DFT results

Calculations on Ca4Cu3AuGa2 (space group Cm) (biaxially strained by -1% in the (001) plane) with r²SCAN (remark: without LO-TO splitting) yield a highest Γ-point phonon frequency of 218 1/cm.

With vdW-DF-cx, we obtain for lithium nitrate (space group R32) (remark: without LO-TO splitting) a highest Γ-point phonon frequency of 1310 1/cm. As measured, LiNO3 (R-3c) has a highest zone-centre phonon of 1385 cm⁻¹ (single crystal, polarized Raman spectroscopy).

Calculations on InGa3As3Sb (space group Pm) with optPBE-vdW (remark: without LO-TO splitting) yield a highest Γ-point phonon frequency of 230 1/cm.

With r²SCAN, we obtain for CuAu-ordered GaP0.5As0.5 (space group P-4m2) (remark: without LO-TO splitting) a highest Γ-point phonon frequency of 350 1/cm.

With r²SCAN, we obtain for MnP-type palladium monosilicide (-3.6% uniaxial deformation along [001], cell otherwise fixed) (remark: without LO-TO splitting) a highest Γ-point phonon frequency of 399 1/cm.

Calculations on silica (space group Ama2) with PBEsol (remark: without LO-TO splitting) yield a highest Γ-point phonon frequency of 1184 1/cm. As measured, SiO2 (rutile (stishovite), P42/mnm) has a highest zone-centre phonon of 967 cm⁻¹ (Raman scattering).

With PBEsol, we obtain for LaLuCu2O2Se2 (space group P4mm) (biaxially strained by -1% in the (100) plane) (remark: without LO-TO splitting) a highest Γ-point phonon frequency of 496 1/cm.

Calculations on ThTlInF6 (space group P-6) (+3% biaxial (0001) strain at constant perpendicular cell length) with PBEsol (remark: without LO-TO splitting) yield a highest Γ-point phonon frequency of 425 1/cm.

Calculations on ZrMoN (space group P4/nmm) (at 8 GPa) with r²SCAN (remark: without LO-TO splitting) yield a highest Γ-point phonon frequency of 581 1/cm.

With r²SCAN, we obtain for TiPt2Al (space group Fm-3m) (remark: without LO-TO splitting) a highest Γ-point phonon frequency of 272 1/cm.

With r²SCAN, we obtain for Cs3AuC4N4 (space group R3c) (remark: without LO-TO splitting) a highest Γ-point phonon frequency of 2136 1/cm.

Calculations on ordered Cd0.6Hg0.4Se (space group I-4m2) ([100] axis strained uniaxially by -1%) with r²SCAN (remark: without LO-TO splitting) yield a highest Γ-point phonon frequency of 192 1/cm.

With r²SCAN, we obtain for Al6AsP3Sb2 (space group P1) (remark: without LO-TO splitting) a highest Γ-point phonon frequency of 424 1/cm.

With r²SCAN, we obtain for CoPdAgIn (space group Pmmm) ([001], [010] shear strain component = +3%) (remark: without LO-TO splitting) a highest Γ-point phonon frequency of 196 1/cm.

Calculations on BaAgZn2 (space group R3m) with PET-OMAD-S (machine-learned potential) (remark: without LO-TO splitting) yield a highest Γ-point phonon frequency of 181 1/cm.

Calculations on Li3Lu2ScSe6 (space group P-31m) with r²SCAN (remark: without LO-TO splitting) yield a highest Γ-point phonon frequency of 335 1/cm.

With HSE06, we obtain for Zn4GeSe5 (space group I4) (remark: without LO-TO splitting) a highest Γ-point phonon frequency of 197 1/cm.

Calculations on zinc-blende mercury sulfide (biaxially strained by +3% in the (001) plane) with WC (remark: doubtful: the pseudopotential, basis or grid may have caused an error; without LO-TO splitting) yield a highest Γ-point phonon frequency of 213 1/cm. In experiments on HgS (F-43m), the highest zone-centre phonon is 177 cm⁻¹ (film, optical spectra).

Calculations on HfFeIrIn (space group F-43m) with PET-MAD-S 1.6 (machine-learned potential) (remark: without LO-TO splitting) yield a highest Γ-point phonon frequency of 211 1/cm.

With MACE-MPA-0 (machine-learned potential), we obtain for ordered Cd0.5Hg0.25Zn0.25S (space group P3m1) (remark: without LO-TO splitting) a highest Γ-point phonon frequency of 295 1/cm.

Calculations on niobium arsenide (space group P4/nmm) with r²SCAN (remark: without LO-TO splitting) yield a highest Γ-point phonon frequency of 237 1/cm. Experimentally, NbAs (non-centrosymmetric body-centred tetragonal (NbAs type), I41md) has a highest zone-centre phonon of 268.2 cm⁻¹ (single crystal, 300 K, polarized micro-Raman).

With r²SCAN, we obtain for GeCu2O4 (space group C2/c) (-1.2% uniaxial strain along [100]) (remark: without LO-TO splitting) a highest Γ-point phonon frequency of 789 1/cm.

With MACE-MPA-0 (machine-learned potential), we obtain for MgNi3S4 (space group P-43m) (remark: without LO-TO splitting) a highest Γ-point phonon frequency of 424 1/cm.

Calculations on ruthenium ([1-100] axis strained uniaxially by -1%) with HSE06 (remark: without LO-TO splitting) yield a highest Γ-point phonon frequency of 262 1/cm.

With PBEsol, we obtain for potassium niobate (space group Amm2) (remark: without LO-TO splitting) a highest Γ-point phonon frequency of 576 1/cm. Measurements on KNbO3 (Amm2) find a highest zone-centre phonon of 602 cm⁻¹ (orthorhombic perovskite, ceramic, 300 K, Raman scattering).

With r2SCAN+D3(BJ), we obtain for magnesium metasilicate (space group P2_1/m) (remark: without LO-TO splitting) a highest Γ-point phonon frequency of 1048 1/cm. When MgSiO3 (R-3) is measured, the highest zone-centre phonon is 802 cm⁻¹ (powder, 293 K, Raman spectroscopy).

Calculations on CrB-type scandium monosilicide ([010] axis strained uniaxially by -1%) with GAM (remark: without LO-TO splitting) yield a highest Γ-point phonon frequency of 485 1/cm.

With HSE06, we obtain for ScZr3C (space group Pm-3m) (remark: without LO-TO splitting) a highest Γ-point phonon frequency of 515 1/cm.

Calculations on As2S2Se (space group R-3m) (lattice parameters set to Sb2S2Se values) with vdW-DF-cx (remark: without LO-TO splitting) yield a highest Γ-point phonon frequency of 255 1/cm.

With r²SCAN, we obtain for 21R-silicon carbide ([1-100] axis strained uniaxially by +1.2%) (remark: without LO-TO splitting) a highest Γ-point phonon frequency of 956 1/cm. Experimentally, unstrained SiC (3-layer polytype, F-43m) has a highest zone-centre phonon of 795 cm⁻¹ (Raman).

Calculations on Mg2La3Ag (space group P4/mmm) with PET-OMat-S (machine-learned potential) (remark: without LO-TO splitting) yield a highest Γ-point phonon frequency of 194 1/cm.

With HSE06, we obtain for FrK2F3 (space group P-3m1) (remark: without LO-TO splitting) a highest Γ-point phonon frequency of 264 1/cm.